First-principles data

TiPtSe4 (space group P2/m) was studied in PBE+D3(BJ), where its cell volume per atom equals 20.7 Å3/atom.
GdMn$_{4}$In$_{8}$ (space group I4/mmm, #139) was studied in PBE+U, where its cell volume per atom equals 20.9 Å3/atom.
Within PBEsol, BaAl$_{2}$HfO$_{6}$ (space group P2$_{1}$/m, #11) is found to have a calculated minimum direct band gap of 2.262 eV.
ScTiAl$_{2}$O$_{6}$ (space group P-3m1, #164) (at the lattice parameters of ScYAl$_{2}$O$_{6}$) was studied in PBEsol, where its magnetic moment per atom equals 0.10 μB/atom.
ScInAlN3 (space group I4mm) was studied in LDA, where its CBM effective mass equals 0.28 m₀.
zinc-blende SiGe (space group F-43m) was studied in PBEsol, where its cell volume per atom equals 21.4 Å3/atom.
Within SevenNet-0 (machine-learned potential), zinc selenate (space group F-43m, #216) is found to have a lowest Γ-point phonon frequency excluding acoustic modes (imaginary reported as negative) of -218.6 1/cm.
Within PBEsol, SnWO$_{5}$ (space group Pmc2$_{1}$, #26) is found to have a cell volume per atom of 16.4 Å3/atom.
Within PBE, Pb$_{3}$SnNb$_{2}$O$_{9}$ (space group P-3m1, #164) is found to have a calculated minimum direct band gap of 1.604 eV.
Within SevenNet-0 (machine-learned potential), fcc metallic lead is found to have a cell volume per atom of 32.0 Å3/atom. Experiment gives it a volume of 30.33 Å³/atom (diffraction).
Within TPSS, NbNBr (space group Pmn2$_{1}$, #31) is found to have an electronic density of states near the Fermi level (within about 0.2 eV) of 0.436 states/eV per atom.
KOs$_{2}$S$_{6}$ (space group Fd-3m, #227) (at 8 GPa) was studied in PBE, where its electronic density of states near the Fermi level (within about 0.4 eV) equals 0.777 states/eV per atom.